Calculated properties

DFT (LDA) predicts that Ba3V2O8 (space group R-3m) (remark: the highest of several in any direction) has a LO phonon frequency at Γ of 940 cm⁻¹.
r2SCAN, corrected for spin-orbit coupling gives tetragonal scheelite bismuth vanadate a heat of formation of -2.02 eV atom⁻¹.
rVV10 gives orthorhombic Ba3ThSe7 (space group Imm2) a mean atomic volume of 32.5 Å^3/atom.
vdW-DF-cx predicts that γ′-tetrairon nitride (space group Pm-3m) has a heat of formation of -0.10 eV atom⁻¹. Measurements on it find a formation enthalpy of -2.55 kcal/mol (298 K).
r2SCAN+D4 predicts that LiV3O8 (space group P21/m) (remark: the highest polar mode's) has a zone-center transverse-optic mode frequency ω_TO of 1053 cm⁻¹.
r2SCAN-L gives pyrite-type PtSb2 (space group Pa-3) a computed band gap of 0.00 eV. Measurements on PtSb2 (Pa-3) find a band gap of 0.11 eV (single crystal, thermal gap, from intrinsic region 120-300 K, resistivity vs temperature).
PBE+U predicts that Ba3NiSb2O9 (space group P63mc) has a unit cell dimension a of 5.870 Å and a lattice parameter c of 14.528 Å. In experiments on it, a = 5.837, c = 14.392 Å (diffraction).
vdW-DF-cx gives CaF2-type cobalt disilicide a sound velocity, longitudinal of 7.52 km s⁻¹, a transverse speed of sound of 3.77 km s⁻¹ and a characteristic Debye temperature Θ of 538 K. In the lab, CoSi2 (Fm-3m) shows a Debye temperature of 520 K (calorimetric, low-temperature specific heat).
B3LYP predicts that trigonal lead germanate (space group P3) has a unit cell dimension a of 10.522 Å and a lattice parameter c of 11.021 Å. In experiments on it, a = 10.19, c = 10.624 Å (ferroelectric, trigonal P3).
optB86b-vdW gives trigonal cesium antimony bromide (space group P-3m1) a mean atomic volume of 36.8 Å^3/atom. In the lab, it shows a volume of 37.80 Å³/atom (diffraction).
optB88-vdW predicts that rhombohedral thorium(IV) nitride (space group R-3m) has a heat of formation of -1.83 eV atom⁻¹. Experimentally, it has a formation enthalpy of -309 kcal/mol (298 K).
DFT-PBEsol gives rhombohedral aluminum hydride (space group R-3c) a mean atomic volume of 8.0 Å^3/atom. Experimentally, AlH3 (Pnnm) has a volume of 9.52 Å³/atom (293 K, diffraction).